Calculated properties

[SevenNet-l3i5 (machine-learned potential)] Hg5S2Se2Te (Imm2): shear modulus (Hill average) = 12.58 GPa, Young's modulus (Hill average) = 34.31 GPa, Poisson's ratio (Hill average) = 0.363, longitudinal speed of sound in a polycrystal = 2.814 km/s, transverse speed of sound in a polycrystal = 1.304 km/s, elastic Debye temperature = 140.2 K
[DFT-LDA] trigonal Co6Pd (P-3m1) (remark: doubtful: it includes the strain energy of another functional's geometry): energy of formation = 0.08 eV/atom
[DFT (PBEsol)] tetragonal ordered Cd0.5Zn0.5S (P-4m2): energy of formation = -0.72 eV/atom
[DFT (PBE)] Pb3ZnS2Te2 (P4/mmm): density of states within about 0.2 eV of the Fermi level = 0.258 states/eV per atom
[GFN1-xTB (tight binding)] tetragonal ordered Sn0.1Si0.4Ge0.5 (I-4m2), (001)-plane biaxial strain: +1.5%: volume = 24.3 Å³/atom
[DFT (PBEsol)] tetragonal HfSn3Se8 (I-42m), +1.5% biaxial strain parallel to (001), zero out-of-plane strain: density of states within about 0.4 eV of the Fermi level = 0.322 states/eV per atom, energy relative to the unstrained cell = 5.531 meV/atom, mean in-plane stress, positive in tension = 2.280 GPa
[PBE0] hexagonal LiRuN (P63mc), (0001)-plane biaxial strain: +1.6%: calculated band gap = 1.33 eV
[DFT (PBE)] tetragonal TaHfC2 (P4/mmm): energy of formation = -0.84 eV/atom
[PBE+D3] Sr3In (Fm-3m): volume = 39.6 Å³/atom
[Tersoff (force field)] 4H-germanium, +2% biaxial strain parallel to (0001), zero out-of-plane strain (remark: without LO-TO splitting): top optical phonon = 319 cm-1; vs expt.: unstrained Ge (diamond cubic, Fd-3m): highest zone-centre phonon 300.5 cm⁻¹ (300 K, micro-Raman spectroscopy)
[RPBE] GeS (R3m) (remark: doubtful: it relaxed to a cell whose proportions differ from the given one's by over 8%): lowest optical phonon at the zone centre (negative if imaginary) = 137.3 cm⁻¹
[MACE-MPA-0 (machine-learned potential)] rhombohedral NaAuClBr (R3m), using the NaAgClBr cell parameters (remark: without LO-TO splitting): top optical phonon = 159 cm-1
[DFT-LDA] h-BN (P63/mmc) (remark: without LO-TO splitting): top optical phonon = 1396 cm-1; vs expt.: highest zone-centre phonon 1367 cm⁻¹ (hexagonal, AA' stacking, infrared spectroscopy)
[r2SCAN meta-GGA] rhombohedral Mn2OS (R-3m), in the ferromagnetic phase: density of states within about 0.4 eV of the Fermi level = 0.400 states/eV per atom, spin polarisation near the Fermi level = 20.64 %, largest spin moment on one atom = 4.174 μB
[r2SCAN meta-GGA] W4MoC5 (Cm), at 20 GPa: volume = 10.0 Å³/atom
[r2SCAN meta-GGA] tetragonal RuFe2Pd (P4/mmm), external pressure of 4 GPa (remark: doubtful): volume = 13.4 Å³/atom
[MACE-MPA-0 (machine-learned potential)] trigonal Rb2AgI3 (P-3m1): energy of formation = -1.15 eV/atom
[r2SCAN meta-GGA] CuPt-ordered GaAlAs2 (R3m), at 1 GPa: change in volume = -1.305 %
[HSE06 hybrid DFT] cubic perovskite strontium titanium oxide: calculated band gap = 3.24 eV; vs expt.: band gap 3.2 eV (bulk)
[PET-OMat-S (machine-learned potential)] orthorhombic In2AlAs2Sb (Imm2), (010)-plane biaxial strain: -1.2%: energy relative to the unstrained cell = 2.662 meV/atom, mean in-plane stress, positive in tension = -1.199 GPa
[DFT (PBEsol)] orthorhombic TiSi2O6 (C222): lowest optical phonon at the zone centre (negative if imaginary) = -51.68 cm⁻¹, mean electronic relative permittivity = 2.766, long-wavelength refractive index (mean over directions) = 1.663
[SevenNet-0 (machine-learned potential)] trigonal In2AlSb2As (P3m1): volume = 32.1 Å³/atom
[DFT (PBEsol)] B20 manganese monosilicide, +0.8% strain applied along the [111] axis: lattice constant a = 4.479 Å, density = 6.139 g/cm³, mean distance to the nearest neighbour = 2.263 Å, shortest distance from Si to its first shell of neighbours = 2.259 Å, longest distance from Si to its first shell of neighbours = 2.784 Å, mean transverse strain = -0.168 %; vs expt.: unstrained MnSi (B20 (FeSi type), P213): a = 4.548 Å; unstrained MnSi (P213): density 5.9 g/cm³ (given as specific gravity)
[PET-OMat-S (machine-learned potential)] hexagonal Fe11Ni (P-6m2): elastic constant C44 = 103.2 GPa